Simulation summary

MgZnTeSe (P3m1, #156) | HSE06 | calculated E_g (direct): 2.23 eV | calculated E_g^SOC: 1.92 eV | ΔE vs. competing phases: 13 meV per atom
BiAs3O9 (Cc, #9), (010) face | r2SCAN | E_surf: 0.7 J m⁻²
BeGaAl2GeN5 (Cmc21, #36) | HSE06 | calculated bandgap energy: 4.5 eV
Cu2NiSi (Cmce, #64) | r2SCAN | net magnetic moment μ: 0.0 Bohr magnetons per atom
MgAg6Al2 (Immm, #71) | r2SCAN | D_calc: 8.00 g cm⁻³ | ΔE vs. competing phases: 21 meV per atom | cohesive energy E_c: 2.99 eV/atom | Fermi-level density of states: 0.23 per eV per atom
Pd6Pt3AsTe17 (P3m1, #156) | r2SCAN | net magnetic moment μ: 0.0 Bohr magnetons per atom
RhBi3 (Im-3, #204) | r²SCAN+rVV10 | calculated bandgap energy: 0.0 eV [experimental value: RhBi3 (NiB3 type, orthorhombic, Pnma): band gap = 0 eV (a metal, no gap)]
CsZn4As3 (P4/mmm, #123) | r2SCAN | calculated E_g (direct): 0.17 eV
LaGeO2N (C2/c, #15) | r²SCAN+rVV10 | bulk elastic modulus: 113 GPa
LiSr2Mg2AlN4 (P21/m, #11) | an estimate of Ce³⁺'s light (PBEsol ΔSCF and a learned potential's force constants, scaled to measurement) | estimated Ce³⁺ 5d–4f photoluminescence (PL) energy: 1.78 eV
Sr3CaTa2O9 (P21/c, #14) | r2SCAN | shear modulus: 74 GPa | Young's modulus: 189 GPa
BaPaW2N6 (P4/mmm) | r²SCAN+rVV10 | ΔH_f: -1.2 eV/atom